{"formula": "NaHI2", "sg": "R-3m", "xc": "DFT-PBE", "computed direct band gap [eV]": 3.48}
{"formula": "LaBiO3", "sg": "P21/m", "xc": "hybrid DFT (HSE06)", "computed direct band gap [eV]": 4.13, "density [g/cm³]": 7.87, "decomposition energy (negative if stable) [meV/atom]": 69}
{"formula": "sodium lithium sulfate", "sg": "I-4", "experiment": "NaLiSO4 (hexagonal, P31c): density 2.54 g/cm³", "xc": "hybrid DFT (HSE06)", "computed direct band gap [eV]": 7.79, "density [g/cm³]": 2.38, "decomposition energy (negative if stable) [meV/atom]": 22}
{"formula": "Ac2NiMnO6", "sg": "R-3", "xc": "PBE+U", "computed direct band gap [eV]": 1.65}
{"formula": "tin dibromide", "sg": "P21/m", "experiment": "SnBr2 (Pnma): band gap 3.4 eV (powder, 300 K, diffuse reflectance)", "xc": "r2SCAN+rVV10", "computed direct band gap [eV]": 2.71}
{"formula": "KTaO3", "sg": "R-3", "experiment": "KTaO3 (Pm-3m): smallest direct gap 4.15 eV (295 K, spectroscopic ellipsometry)", "xc": "hybrid DFT (HSE06)", "computed direct band gap [eV]": 6.36}
{"formula": "Cu2CdZrTe4", "sg": "P-42m", "xc": "HSEsol", "computed direct band gap [eV]": 2.29, "computed E_gap with SO coupling [eV]": 2.03, "density [g/cm³]": 5.95, "decomposition energy (negative if stable) [meV/atom]": 51}
{"formula": "H4POCl", "sg": "Cm", "xc": "r2SCAN+D4", "computed direct band gap [eV]": 4.14}
{"formula": "Sr2FeInO5", "sg": "Ima2", "xc": "DFT (r2SCAN)", "computed direct band gap [eV]": 2.25}
{"formula": "caesium zirconium chloride", "sg": "Fm-3m", "experiment": "Cs2ZrCl6 (Fm-3m): optical gap 4.77 eV (nanostructure, UV-visible absorption onset)", "xc": "DFT-PBE", "computed direct band gap [eV]": 3.71}
{"formula": "Ra2HgAs2", "sg": "Ibam", "xc": "hybrid DFT (HSE06)", "computed direct band gap [eV]": 0.97}
{"formula": "Bi2O2(NO2)Cl", "sg": "Cmm2", "xc": "hybrid DFT (HSE06)", "computed direct band gap [eV]": 3.26}
{"formula": "Rb2CoF4", "sg": "I4/mmm", "xc": "r2SCAN+U", "computed direct band gap [eV]": 3.90}
{"formula": "lead tetrafluoroberyllate", "sg": "P21/m", "xc": "hybrid DFT (HSE06)", "computed direct band gap [eV]": 6.78}
{"formula": "AgNiCl3", "sg": "R-3c", "xc": "hybrid DFT (HSE06)", "computed direct band gap [eV]": 3.74}
{"formula": "cadmium difluoride", "sg": "P42/mnm", "experiment": "CdF2 (Fm-3m): smallest direct gap 8.7 eV", "xc": "DFT (r2SCAN)", "computed direct band gap [eV]": 3.57}
{"formula": "tungsten sulfide selenide", "sg": "R3m", "experiment": "WSeS (alloy, P63/mmc): optical gap 1.77 eV (1 layer, micro-photoluminescence peak)", "xc": "r2SCANh", "computed direct band gap [eV]": 2.24, "density [g/cm³]": 8.06}
{"formula": "BaMnN3", "sg": "Pbcm", "xc": "DFT (r2SCAN)", "computed direct band gap [eV]": 0.63}
{"formula": "PbSnSeS", "sg": "Pmc21", "xc": "hybrid DFT (HSE06)", "computed direct band gap [eV]": 1.37}
{"formula": "OsPTe", "sg": "P21/c", "xc": "DFT-PBE", "computed direct band gap [eV]": 1.47}
{"formula": "Li2MnO2", "sg": "P-3m1", "xc": "hybrid DFT (HSE06)", "computed direct band gap [eV]": 4.39, "density [g/cm³]": 3.68}
{"formula": "RbCdAs", "sg": "Cmcm", "xc": "HSEsol", "computed direct band gap [eV]": 0.29, "density [g/cm³]": 4.80, "decomposition energy (negative if stable) [meV/atom]": 39}
{"formula": "Hf3TeSe5", "sg": "P31m", "xc": "hybrid DFT (HSE06)", "computed direct band gap [eV]": 1.82}
{"formula": "MgSb2O4", "sg": "I4/mmm", "xc": "hybrid DFT (HSE06)", "computed direct band gap [eV]": 2.13}